DFT results

r2SCAN+rVV10 gives ZrRhCu2(116) [I4/mmm] a work function of 4.11 eV. r2SCAN gives ordered Cd0.8Zn0.2Se [I-4] an electronic permittivity by r2SCAN of 6.54. r2SCAN predicts that CuMnVO4 [Cmcm] has a shear modulus of 42 GPa and a Young's modulus of 114 GPa. r2SCAN predicts that a dilute Br solute in Hf2BN [Cmcm] has a heat of solution of Br on N's site of 3.25 eV, a heat of solution of Br on N's site at saturation of 5.55 eV and a change of volume by one atom of Br on N's site of 15.7 Å³. r2SCAN predicts that ZrNiAs [Pnma] has a magnetic moment of 0.00 μB per atom. LDA predicts that a dilute Si solute in Hf2AlN MAX phase has a heat of solution of Si on N's site of 1.48 eV, a heat of solution of Si on N's site at saturation of 3.13 eV and a change of volume by one atom of Si on N's site of 14.6 Å³. HSE06 predicts that α-gallium germanium telluride has a theoretical least direct gap of 0.75 eV and a theoretical band gap with spin-orbit coupling of 0.66 eV. the study of doping limits (r2SCAN+rVV10, against HSE06's band edges) predicts that Cu2InAlS4 [I-4] has a n-type doping limit below the conduction-band bottom of 0.51 eV and a p-type doping limit above the valence-band top of -0.11 eV. HSE06 predicts that Li3Mn(IO3)6 [P-1] has a theoretical least direct gap of 2.95 eV. r2SCAN+D4 predicts that molybdenum sulfoselenide [P-3m1] has a density of 5.83 g/cm³ and an energy above competing phases of 16 meV/atom. r2SCAN gives a dilute Au solute in MgZr2N [R-3m] a heat of solution of Au of -0.94 eV, a heat of solution of Au at saturation of 0.79 eV and a change of volume by one atom of Au of -7.5 Å³. BEEF-vdW, on RPBE's structures gives C40 tantalum disilicide(0001) [P6_422] an adsorption energy of H by BEEF-vdW of -0.37 eV, an adsorption energy of CO by BEEF-vdW of -1.59 eV and an adsorption energy of H less that of CO by BEEF-vdW of 1.23 eV. r2SCAN+U predicts that CuNiMnO4(211) [P4_122] (remark: may be polar) has a surface energy of 1.37 J/m². r2SCAN gives B2 ScZn(111) [Pm-3m] a work function of 3.39 eV. r2SCAN predicts that Ga2Al3O8 [C2/m] has a largest atomic moment of 0.17 μB, a magnetisation of 0.09 T, a size of the spin polarisation at Fermi level of 100 % and a lead of parallel spins over the best other order of 6 meV per magnetic atom. r2SCAN predicts that UMgPd6 [P4/mmm] has a largest atomic moment of 1.69 μB, a magnetisation of 0.00 T, a size of the spin polarisation at Fermi level of 0.00 % and a lead of parallel spins over the best other order of -11 meV per magnetic atom. r2SCAN predicts that brookite titanium(IV) oxide [Pbca] has a bulk modulus of 215 GPa. In experiments on TiO2 (rutile, P42/mnm), the bulk modulus is 211 GPa. r2SCAN predicts that LaCu2O4 [C2/c] (remark: the magnetic order is undecided) has a largest atomic moment of 0.56 μB, a magnetisation of 0.00 T and a lead of parallel spins over the best other order of -1 meV per magnetic atom. r2SCAN+rVV10 predicts that ZnInAsTe [R3m] (elements: In and Zn) has an energy of the cheapest swap of In and Zn of 0.33 eV. r2SCAN predicts that Ti4GeC3 MAX phase has a shear modulus of 152 GPa and a Young's modulus of 364 GPa. RPBE gives Mg2Au5Ga(041) [Pbam] an adsorption energy of H by RPBE of 0.219 eV. r2SCAN predicts that NaNb3O6 [Immm] has a magnetic moment of 0.00 μB per atom. HSE06 gives beta-GaSe [P63/mmc] a theoretical band gap of 1.66 eV. Measurements on it find a band gap of 1.92 eV (powder, diffuse reflectance). r2SCAN+rVV10 predicts that MnAl2Si [P42/mnm] has a formation energy of -0.16 eV per atom. r2SCAN gives Cs2AgVS4 [Fddd] an electronic permittivity by r2SCAN of 4.14. r2SCAN+D4 gives BiSbS3 [Pnma] a barrier to sliding of 7.21 meV/Å². r2SCAN predicts that monoclinic barium bismuth oxide [C2/m] has a bulk modulus of 119 GPa. When it is measured, the bulk modulus is 157 GPa (high-pressure X-ray diffraction). r2SCAN+rVV10 gives Y3CdO [Pm-3m] a shear modulus of 62 GPa and a Young's modulus of 150 GPa. RPBE predicts that the (111) surface of Ti4Cu2O [Fd-3m] has an adsorption energy of H by RPBE of -0.99 eV, an adsorption energy of CH3 by RPBE of -0.18 eV and an adsorption energy of H less that of CH3 by RPBE of -0.81 eV. r2SCAN predicts that Ba2CaPd3O6(010) [Fmmm] has an ionization energy of 2.02 eV. HSE06 predicts that Ca2MoO5 [P1] has a formation energy of -2.59 eV per atom. the study of adsorption in HSE06+D4 (starting from r2SCAN's structures) gives the (110) surface of Nb3Tc [Fm-3m] an adsorption energy of O by HSE06+D4 of -2.325 eV.